{"formula": "Ag2CrO2", "sg": "P-3m1", "case": "spins parallel", "xc": "DFT-PBEsol", "cell volume per atom [Å3/atom]": 12.7}
{"formula": "Sc3BN4", "sg": "P-6m2", "xc": "DFT-PBEsol", "formation energy from the elements [eV/atom]": -1.10}
{"formula": "PtMo2Se4Te2", "sg": "P-6m2", "xc": "r2SCAN+D3(BJ)", "cell volume per atom [Å3/atom]": 22.6}
{"formula": "VLuNO", "sg": "P4/mmm", "case": "+3% biaxial strain in the (001) plane", "xc": "DFT (r2SCAN)", "total magnetic moment per atom [μ_B/atom]": 0.00}
{"formula": "Ag3Pt", "sg": "P6_3/mmc", "case": "started as P63/mmc", "xc": "hybrid DFT (HSE06)", "density of electronic states g(E) within roughly 0.2 eV on either side of the Fermi level [states/eV per atom]": 0.247, "E − E(I4/mmm) [meV/atom]": 133.4}
{"formula": "Pd4MnZr3", "sg": "P4/mmm", "xc": "MACE-MPA-0 (machine-learned potential)", "remark": "without LO-TO splitting", "highest Γ-point phonon frequency [cm⁻¹]": 185}
{"formula": "Al3Zn4Rh4Ir4Ge", "sg": "P-42m", "xc": "DFT (r2SCAN)", "cell volume per atom [Å3/atom]": 13.4}
{"formula": "LiNbO3-type magnesium metatitanate", "case": "+2% biaxial strain in the (0001) plane", "xc": "r2SCAN+rVV10", "cell volume per atom [Å3/atom]": 10.4, "lab value": "unstrained MgTiO3 (R-3): volume 10.25 Å³/atom (diffraction)"}
{"formula": "Ga5IrFe4", "sg": "P4/mmm", "xc": "MS-PBEl", "remark": "doubtful: it includes the strain energy of another functional's geometry", "formation energy from the elements [eV/atom]": -0.12}
{"formula": "elpasolite cesium sodium scandium chloride", "case": "-1% biaxial strain in the (001) plane", "xc": "rSCAN", "cell volume per atom [Å3/atom]": 28.2}
{"formula": "IrCoRhV", "sg": "Pmmm", "case": "-1.6% biaxial strain in the (001) plane", "xc": "DFT (r2SCAN)", "remark": "doubtful", "strain energy [meV/atom]": 11.27}
{"formula": "Ir6RhMn", "sg": "Fmmm", "xc": "DFT-PBEsol", "spin polarisation in the vicinity of the Fermi level [%]": 3.79, "maximum local spin moment [μ_B]": 2.328}
{"formula": "GaZnNO", "sg": "Pca2_1", "case": "-1.5% uniaxial strain along [100]", "xc": "PET-OMat-S (machine-learned potential)", "strain energy [meV/atom]": 1.656, "stress along the uniaxial loading direction (positive for tension) [GPa]": -2.901}
{"formula": "ordered In0.25Ga0.75As0.25P0.75", "sg": "Amm2", "xc": "DFT (r2SCAN)", "formation energy from the elements [eV/atom]": -0.42}
{"formula": "B2 calcia", "xc": "WC", "electron effective mass m* [m_e]": 0.59, "lab value": "CaO (phase not stated): electron mass 0.68 m_e (700 to 800 K, polaron, Hall mobility)"}
{"formula": "Sn2ReMnNd2", "sg": "P-4m2", "case": "at 4.5 GPa", "xc": "DFT-PBEsol", "remark": "doubtful", "lattice parameter a [angstrom]": 4.341, "cell parameter along the c axis [angstrom]": 7.023, "mass density [g cm⁻³]": 9.621, "nearest-neighbor distance averaged over all atoms [angstrom]": 2.817, "minimum first-shell coordination distance d_min of Mn [angstrom]": 2.690, "longest Mn–neighbour distance in the first coordination sphere [angstrom]": 2.690}
{"formula": "Sc3SiSe2", "sg": "C2/m", "case": "C2/m order", "xc": "DFT-PBEsol", "formation energy from the elements [eV/atom]": -1.42}
{"formula": "Sn8PdAgNi4", "sg": "C2/m", "case": "-3% biaxial strain in the (001) plane", "xc": "DFT (r2SCAN)", "cell volume per atom [Å3/atom]": 18.8}
{"formula": "UPt2Sn", "sg": "P63/mmc", "xc": "BEEF-vdW", "remark": "doubtful", "cell volume per atom [Å3/atom]": 23.0}
{"formula": "Pd4Ni2Co6Fe3", "sg": "Cm", "case": "Cm order with 67% unlike pairs", "xc": "HSEsol", "maximum local spin moment [μ_B]": 3.276}
{"formula": "Mn6BGe2", "sg": "P-62m", "case": "+1.5% uniaxial strain along [11-20], other dimensions held", "xc": "DFT (r2SCAN)", "density of electronic states g(E) within roughly 0.2 eV on either side of the Fermi level [states/eV per atom]": 0.465, "spin polarisation in the vicinity of the Fermi level [%]": -41.87, "maximum local spin moment [μ_B]": 3.410, "strain energy [meV/atom]": 2.021, "stress along the uniaxial loading direction (positive for tension) [GPa]": 3.329}
{"formula": "ordered Sn0.5Si2.5N4", "sg": "Pm", "xc": "MGGAC", "electron effective mass m* [m_e]": 0.55}
{"formula": "triclinic copper(II) tungstate", "sg": "P-1", "case": "+2% uniaxial strain along [001]", "xc": "SOGGA", "cell volume per atom [Å3/atom]": 11.1, "lab value": "unstrained CuWO4 (P-1): volume 11.02 Å³/atom (diffraction)"}
{"formula": "CuAg4Cl5", "sg": "R3m", "case": "+0.8% biaxial strain in the (0001) plane", "xc": "hybrid DFT (HSE06)", "strain perpendicular to the (0001) plane [%]": -0.929}